{"compound": "AgAu3Sc4O8", "space_group": "Pmma", "method": "HSE06", "net magnetic moment [μB/atom]": 0.00}
{"compound": "CaBi2S4", "space_group": "R-3m", "system": "Pb on Bi's site", "method": "the study of a defect (r2SCAN+rVV10, against HSE06's band edges)", "defect's formation energy in mid-gap, under the growth that favours it [eV]": 0.12}
{"compound": "ordered CdIn0.5Ga0.5GeN3", "space_group": "Pna21", "method": "r2SCAN", "bulk modulus [GPa]": 164}
{"compound": "HfMo7", "space_group": "C2/m", "method": "r2SCAN", "resistivity times mean free path [10⁻¹⁶ Ω m²]": 10.2, "resistivity times mean free path, along the best axis [10⁻¹⁶ Ω m²]": 9.2, "resistivity times mean free path, along the worst axis [10⁻¹⁶ Ω m²]": 11.8, "spin polarisation of the current, negative for the minority spin [%]": 0.00}
{"compound": "Ti4C3Bi", "space_group": "P63/mmc", "method": "r2SCAN", "volume [Å³/atom]": 12.9}
{"compound": "Hf31RuO64", "space_group": "P-42m", "method": "r2SCAN", "density [g/cm³]": 10.44, "energy above competing phases [meV/atom]": 64, "cohesive energy [eV/atom]": 7.67}
{"compound": "ZrPdAu", "space_group": "Pnma", "method": "r2SCAN", "volume [Å³/atom]": 17.9}
{"compound": "KZr3O2N2", "space_group": "P-3m1", "method": "r2SCAN", "formation energy [eV/atom]": -2.30}
{"compound": "Ba2SrAs2", "space_group": "P21/c", "method": "r2SCAN+rVV10", "volume [Å³/atom]": 40.7}
{"compound": "InAl4N5", "space_group": "I-4", "experiment": "Al0.8In0.2N (alloy, P63mc): band gap 4.44 eV (film, in the basal plane, 300 K, spectroscopic ellipsometry)", "method": "HSE06", "calculated band gap [eV]": 4.02}
{"compound": "Sn2GeO6", "space_group": "Pbcn", "method": "HSE06", "formation energy [eV/atom]": -1.65}
{"compound": "(110)-oriented RhAl surface", "space_group": "P213", "method": "r2SCAN", "work function [eV]": 4.50}
{"compound": "YMgPd2", "space_group": "Fm-3m", "method": "r2SCAN", "bulk modulus [GPa]": 96}
{"compound": "RbSbO3", "space_group": "P6322", "method": "r2SCAN+rVV10", "density [g/cm³]": 5.19, "energy above competing phases [meV/atom]": 11, "cohesive energy [eV/atom]": 4.23}
{"compound": "MgCdGeTe4", "space_group": "I-4", "method": "r2SCAN+rVV10", "shear modulus [GPa]": 15, "Young's modulus [GPa]": 39}
{"compound": "ordered Zr0.5Ti0.5Sn2", "space_group": "F222", "method": "r2SCAN+rVV10", "bulk modulus [GPa]": 97}